Calculated properties

DFT-r2SCAN gives monoclinic Cr2 In1 K1 O8 (space group C2/m) a theoretical bandgap energy of 2.78 eV.
r2SCAN+D4 gives a (0001)-oriented surface of rhombohedral I2 Sc2 Si1 (space group R3̄m) an E_surf of 0.10 J/m^2.
r2SCAN+rVV10, at 300 K with vibrations predicts that trigonal Al1 Si1 Te3 (space group P3̄1m) has an equilibrium volume at 300 K (r2SCAN + phonons) of 29.47 Å3/atom.
a fit to the RPA's screening (on r2SCAN's bands) gives trigonal C1 Hf2 N4 (space group P3̄m1) a reciprocal screening length of 1.42 Å⁻¹.
phonons at Γ and the response to a field (r2SCAN) gives trigonal Na2 O3 S1 (space group P3̄) an ε_s (AMSET input) of 6.3 and an effective polar optical phonon energy of 43 meV.
r2SCAN+rVV10 gives tetragonal Cd5 O1 S4 (space group I4̄m2) a lowest optical phonon frequency ω_opt(Γ) of 36 1/cm, a maximum zone-center phonon frequency with LO-TO splitting of 410 1/cm and an average frequency ω_avg of the polar lattice vibrations of 247 1/cm.
r2SCAN, of the electrons alone, at long wavelengths predicts that NaAlSi₂O₆ jadeite has a n_max − n_min of 0.015 and a refractive index of 1.652. In the lab, it shows a size of the birefringence of 0.02 (jadeite, single crystal, at 589 nm) and a refractive index of 1.65 (jadeite, at 589 nm, mean of highest and lowest indices).
r2SCAN, for the best-conducting or the mean polarisation predicts that ErNi3Al9 (space group R32) (remark: above a zero of ε1 at 0.75 eV that is too damped to count) has a lowest plasmon excitation energy (polarization-averaged or polarized along the best-conducting direction) of 16.25 eV.
r2SCAN's bands fitted to HSE06's (with spin-orbit coupling) gives rhombohedral Al1 As1 Ga1 P1 (space group R3m) a HSE06+SOC band gap of the bands used of 1.98 eV.
DFT-r2SCAN predicts that tetragonal LaOF has a net magnetization of 0.00 μ_B/atom.
DFT-r2SCAN gives monoclinic Au1 K1 Sn1 (space group C2/m) a bulk modulus B of 25 GPa.
r2SCAN+rVV10 gives Li3HoP2 (space group P-3m1) a formation energy from the elements of -1.16 eV/atom.
Meep, on r2SCAN gives cubic Ag1 In1 Mg2 (space group Fm3̄m) a dense L/S contrast of the mask of 95.7 % and a two-pitch best-focus delta of the mask of 21.2 nm.
r2SCAN+rVV10 predicts that ZnInGeAs3 (space group Cm) has a net magnetization of 0.00 μ_B/atom.
r2SCAN+DMFT on the frontier bands at 600 K with U = 1.3 eV and J = 0.2 eV, paramagnetic predicts that tetragonal Ag1 O4 Ru1 (space group I4₁/a) (u: 1.3, j: 0.2, bands: r2scan, kelvin: 600) has a band gap in the paramagnetic state (frontier-band DMFT) of 0.0 eV, a mass enhancement factor from dynamical mean-field theory applied to the frontier bands of 1.5, an electronic specific heat coefficient per formula unit (frontier-band DMFT) of 9.3 mJ/(mol K²) and a long-lived local moment along one axis from paramagnetic DMFT on the frontier bands of 0.5 μB.
DFT-r2SCAN predicts that orthorhombic Ca7 N2 Pb3 (space group Cmmm) has a formation energy from the elements of -0.92 eV/atom.
DFT-HSE06 predicts that rhombohedral Al2 C3 N6 (space group R3̄c) has a largest principal value of the lattice thermal conductivity tensor at 300 K (HSE06, phonon BTE) of 17.27 W/m-K.
the Boltzmann equation for a metal (on r2SCAN's electron-phonon coupling, with PBEsol's spin-orbit correction) gives monoclinic Bi1 K1 Tl1 (space group C2/m) a conduction-electron mean free path at 300 K calculated with r2SCAN plus any correction for spin-orbit interaction of 2.4 nm, a phonon-limited electrical resistivity at 300 K of 232.18 micro-ohm cm, a r2SCAN resistivity of a square wire of width 8 nm at 300 K, including any spin-orbit correction of 251.2 micro-ohm cm, an electron transport relaxation time τ_tr at 300 K (Drude model, r2SCAN, incl. any SOC correction) of 5.3 fs, a r2SCAN electrical resistivity anisotropy ratio (max/min, including any SOC correction) of 3.30 and an electrical resistivity due to phonon scattering at 300 K in the direction of highest conductivity (r²SCAN plus any spin-orbit coupling correction) of 162.24 micro-ohm cm.
r2SCAN+D4 predicts that perfluoropentacene (C₂₂F₁₄) has a volume of 10.7 Å3/atom. As measured, it has a volume of 11.07 Å³/atom (173 K, diffraction).
the bands' velocities (r2SCAN, with PBEsol's spin-orbit correction) predicts that trigonal Mg7 Tl2 (space group P3̄1m) has a r2SCAN plasma frequency of 5.53 eV.
DFT-HSE06 predicts that trigonal Ga3 O14 Pb3 Sb1 Si2 (space group P321) has a theoretical direct band gap of 4.46 eV, a calculated density of 6.59 g/cm³ and a formation energy with respect to competing phases of -25 meV atom⁻¹.
perturbation theory (r2SCAN) gives orthorhombic Cd4 S1 Se3 (space group Pmn2₁) an ε_inf specified in the AMSET settings of 6.1.
r2SCAN's bands fitted to HSE06's (with spin-orbit coupling) predicts that melilite-type Ba₂ZnGe₂O₇ has a HSE06+SOC band gap of the bands used of 5.05 eV.
DFT-r2SCAN predicts that cubic B6 Na1 (space group Pm3̄m) has a formation energy from the elements of -0.06 eV/atom.